Computed values

tetragonal barium tungstate / DFT (PBEsol) / cell volume per atom 16.4 A^3/atom
Ga3 Hf5 Si1 (space group #193) / DFT (r2SCAN) / cell volume per atom 18.6 A^3/atom
Ba3 Cl1 F5 (space group #160) / DFT (r2SCAN) / cell volume per atom 20.9 A^3/atom
ruthenium dioxide (space group #136) / DFT (PBE) / cell volume per atom 10.6 A^3/atom; vs expt.: volume 10.45 Å³/atom (diffraction)
YPd2Sb (space group Fm-3m) / DFT (PBEsol) / cell volume per atom 18.9 A^3/atom
Cu1 La1 Pb1 (space group #194) / DFT (r2SCAN) / cell volume per atom 25.9 A^3/atom
Ge2 Ir1 La2 (space group #63) / r2SCAN+rVV10 / cell volume per atom 23.6 A^3/atom
I1 Nb1 O6 (space group #14) / r2SCAN+rVV10 / cell volume per atom 12.3 A^3/atom
laurionite-type barium hydroxide iodide / r2SCAN+rVV10 / cell volume per atom 24.6 A^3/atom
NaYS2 (space group R-3m) / DFT (r2SCAN) / cell volume per atom 22.6 A^3/atom; vs expt.: volume 22.49 Å³/atom (302 K, diffraction)
Te (space group R-3m) / r2SCAN+rVV10 / cell volume per atom 31.9 A^3/atom; vs expt.: Te (P3221): volume 33.77 Å³/atom (diffraction)
As4 Cs1 Ru4 Th1 (space group #123) / DFT (PBE) / cell volume per atom 21.9 A^3/atom